Task: estimate the DFT (PBEsol) result for AlB2-type ZrB$_2$ [P6/mmm] (at a pressure of 5 GPa).
Answer: unit-cell parameter a 3.137 angstrom, cell length c 3.483 angstrom, calculated density 6.311 g/cc, average nearest-neighbour interatomic distance 2.045 angstrom, shortest center-to-vertex distance in the B coordination polyhedron 1.811 angstrom and largest B–ligand distance in the first coordination shell 1.811 angstrom
Experiment gives ZrB2 (P6/mmm) at ambient pressure a = 3.169, c = 3.53 Å and a density of 6.085 g/cm³.

Task: estimate the DFT (PBEsol) result for ordered Hf$_{0.25}$Zr$_{0.75}$N [P$\bar{6}$m2].
Answer: unit-cell parameter a 3.154 angstrom, cell length c 10.86 angstrom, calculated density 9.020 g/cc and average nearest-neighbour interatomic distance 2.267 angstrom

Task: estimate the DFT (PBEsol) result for LaRu2Si2 [I4/mmm].
Answer: unit-cell parameter a 4.199 angstrom, cell length c 9.849 angstrom, calculated density 7.597 g/cc and average nearest-neighbour interatomic distance 2.546 angstrom
As measured, LaRu2Si2 (I4/mmm) has a = 4.22, c = 9.951 Å (diffraction).

Q: What does DFT (PBEsol) give for HfSiC$_2$ [P3m1] (biaxially strained by +1.6% in the (0001) plane)?
A: The unit-cell parameter a is 3.419 angstrom, the cell length c is 5.220 angstrom, the calculated density is 7.248 g/cc, the average nearest-neighbour interatomic distance is 1.951 angstrom, the shortest center-to-vertex distance in the C coordination polyhedron is 1.845 angstrom and the largest C–ligand distance in the first coordination shell is 2.233 angstrom.

Task: estimate the DFT (PBEsol) result for Ga$_2$AlNAs$_2$ [I$\bar{4}$m2] (biaxially strained by +2% in the (001) plane).
Answer: unit-cell parameter a 3.819 angstrom, cell length c 15.42 angstrom, calculated density 4.878 g/cc, average nearest-neighbour interatomic distance 2.263 angstrom, shortest center-to-vertex distance in the Al coordination polyhedron 2.411 angstrom and largest Al–ligand distance in the first coordination shell 2.411 angstrom

Q: What does DFT (PBEsol) give for alpha-Zr [P63/mmc] (at 4 GPa)?
A: The unit-cell parameter a is 3.136 angstrom, the cell length c is 5.073 angstrom, the calculated density is 7.011 g/cc, the average nearest-neighbour interatomic distance is 3.116 angstrom, the shortest center-to-vertex distance in the Zr coordination polyhedron is 3.116 angstrom and the largest Zr–ligand distance in the first coordination shell is 3.136 angstrom.
Experimentally, Zr (α, hcp, P63/mmc) at ambient pressure has a = 3.231, c = 5.148 Å (298 K) and a density of 6.5 g/cm³ (298 K).

Q: What does DFT (PBEsol) give for potassium lithium selenide (KLiSe) [P4/nmm] (biaxially strained by +1.5% in the (110) plane)?
A: The unit-cell parameter a is 4.476 angstrom, the cell length c is 7.295 angstrom, the calculated density is 2.842 g/cc, the average nearest-neighbour interatomic distance is 2.866 angstrom, the shortest center-to-vertex distance in the K coordination polyhedron is 3.303 angstrom and the largest K–ligand distance in the first coordination shell is 3.411 angstrom.
Measurements on unstrained KLiSe (P4/nmm) find a = 4.517, c = 7.241 Å (Guinier X-ray powder diffraction).

Q: What does DFT (PBEsol) give for rock-salt CaSe [Fm-3m] (at 2 GPa)?
A: The unit-cell parameter a is 5.806 angstrom, the calculated density is 4.040 g/cc, the average nearest-neighbour interatomic distance is 2.903 angstrom, the shortest center-to-vertex distance in the Ca coordination polyhedron is 2.903 angstrom, the largest Ca–ligand distance in the first coordination shell is 2.903 angstrom and the volume change is -3.509 %.
In the lab, CaSe (Fm-3m) at ambient pressure shows a density of 3.82 g/cm³. In the lab, CaSe (rocksalt, Fm-3m) at ambient pressure shows a = 5.91 Å.